DFT results

| Compound | Symmetry | System | expt. | Method | Remark | Volume per atom [Å3/atom] |
|---|---|---|---|---|---|---|
| HfTaNb4N6 | No. 6 | ε_[010] = -3.6%, uniaxial | - | PBEsol | doubtful: it relaxed to a cell whose proportions differ from the given one's by over 8% | 10.4 |
| TiTaSiGe | No. 47 | -1% (001) biaxial strain | - | PBEsol | - | 15.3 |
| Cu2AsF | No. 115 | - | - | SevenNet-0 (machine-learned potential) | doubtful: it relaxed to a cell whose proportions differ from the given one's by over 8% | 14.2 |
| Mo9PtNiCu | No. 99 | +1.6% (001) biaxial strain | - | PBEsol | - | 14.6 |
| In3Ga3S2Se4 | No. 8 | ε_[100] = -2%, uniaxial | - | LDA | - | 24.5 |
| beta-NiZn | No. 221 | - | volume = 12.30 Å³/atom (diffraction) | LDA | - | 11.1 |
| Ge7Si | No. 35 | +2% (001) biaxial strain | - | MS2 | - | 23.3 |
| Ba3Ru2SnO9 | Cmmm | - | - | SevenNet-l3i5 (machine-learned potential) | - | 13.9 |
| Ti2N2O | No. 36 | - | - | SevenNet-0+D3(BJ) (machine-learned potential) | - | 15.3 |
| ZrTi3O8 | No. 71 | - | - | rigid-ion Morse (force field) | - | 11.1 |
| Zn4Se2STe | No. 6 | +1.5% (010) biaxial strain | - | PET-MAD-S 1.6 (machine-learned potential) | - | 23.8 |
| Cs2AgYCl6 | No. 225 | - | - | PBEsol | - | 29.5 |
| Ti2Cl3I3 | No. 38 | ε_[100] = -1%, uniaxial | - | PBE+D3(BJ) | - | 29.3 |
| BeSc2P2Se | No. 187 | - | - | r2SCAN | - | 22.3 |
| MgZn2-type HfAl2 | - | - | - | PET-MAD-S 1.6 (machine-learned potential) | - | 17.0 |
| ferroelectric LiNbO3 | R3c | - | volume = 10.62 Å³/atom (300 K, diffraction) | PBE | - | 10.9 |